MgZn₂O₃ (No. 186); rigid-ion Morse (force field); atomic volume: 11.8 Å³/atom
Y₂Pt₂BiSb (No. 160); PBE; lowest q = 0 optical phonon frequency ν_opt (minus sign if imaginary): 61.69 cm⁻¹
trigonal Te; optB88-vdW; shear modulus (VRH average): 15.05 GPa; Young's modulus E in the Hill approximation: 37.59 GPa; stiffness matrix element C11: 35.01 GPa; stiffness matrix element C12: 10.10 GPa; stiffness matrix element C13: 23.56 GPa; vs experiment: shear modulus = 15.7 GPa (A8), Young's modulus = 41.369 GPa, C11 = 32.7 GPa (single crystal, 295 K, sound velocity), C12 = 9 GPa (single crystal, 293 K, ultrasonic), C13 = 24.5 GPa (single crystal)
SrGa2 (P6/mmm), -4.5% uniaxial strain along [1-100]; PBEsol; DOS within ~0.2 eV of EF: 0.426 states/eV per atom; average electron speed at the Fermi level: 5.806 10⁵ m/s; uniaxial stress (tension positive): -5.551 GPa
NaLiSe (F-43m), -0.75% biaxial strain in the (001) plane; PET-OMAD-S+D3(BJ) (machine-learned potential); atomic volume: 20.7 Å³/atom
Cd2SSe (P3m1); PBEsol; shear modulus (VRH average): 15.93 GPa; Young's modulus E in the Hill approximation: 43.68 GPa; stiffness matrix element C11: 78.96 GPa; stiffness matrix element C12: 48.09 GPa; stiffness matrix element C13: 41.22 GPa
GeSb₂Te₄, ultrathin sheet; PBEsol; calculated lowest direct band-gap energy E_dir: 0.799 eV
As2Sb2SeTe5 (Pm); PBE; density ρ: 5.924 g/cm³; mean NN distance: 2.834 Å; unit-cell parameter a: 7.241 Å; unit-cell parameter b: 4.171 Å; c lattice constant: 10.55 Å; cell angle beta (conventional cell): 102.3 °
TaNbVN3 (P-6m2), P-6m2 order with 14% unlike pairs; PET-MAD-S 1.6 (machine-learned potential); atomic volume: 10.1 Å³/atom
NbP (P63/mmc); PBEsol; ΔHf: -0.74 eV atom⁻¹
Al₃SbAs₂ (No. 156), -4.5% biaxial strain in the (0001) plane; GLLB-SC; hole conductivity effective mass (directional harmonic mean): 0.268 m₀
Zr2GeSiO8 (I-4); SevenNet-0 (machine-learned potential); atomic volume: 10.5 Å³/atom
2H-AlP; BLYP; bulk modulus: 75 GPa; vs experiment: AlP (F-43m): bulk modulus = 95 GPa
IrCo2NiAl4 (Pmmm), -0.75% biaxial strain in the (001) plane; r²SCAN (remark: doubtful); atomic volume: 12.0 Å³/atom
fcc Ir (Fm-3m); LAK; atomic volume: 14.6 Å³/atom; vs experiment: volume = 14.15 Å³/atom (diffraction)
KNa₃Ga₆ (No. 107), at 4.5 GPa; LDA; atomic volume: 20.5 Å³/atom
Cd₂Zn₆S₇Se (No. 156); PET-OMAD-S (machine-learned potential); ΔHf: -0.74 eV atom⁻¹
Ru₂Si (No. 62); PBE; DOS within ~0.4 eV of EF: 0.765 states/eV per atom
CuPt-ordered Ga₂PAs (No. 160); PBEsol; lowest q = 0 optical phonon frequency ν_opt (minus sign if imaginary): 67.27 cm⁻¹
IrPt₄Al₇ (No. 10), at 8 GPa; PET-OMAD-S (machine-learned potential); atomic volume: 16.1 Å³/atom
antifluorite Li₂S (No. 225), -2% biaxial strain in the (001) plane; CHGNet 0.3.0+D3(BJ) (machine-learned potential); atomic volume: 13.9 Å³/atom; vs experiment: unstrained Li2S (Fm-3m): volume = 15.62 Å³/atom (diffraction)
Zr₄S₇Se (No. 160); BLYP; atomic volume: 25.6 Å³/atom
Ir₂TlGe₂ (No. 164); TPSS (remark: doubtful: it includes the strain energy of another functional's geometry); ΔHf: 0.09 eV atom⁻¹
layered α-LiAlO₂, +1.5% biaxial strain in the (0001) plane; PBEsol; ε(0): 12.2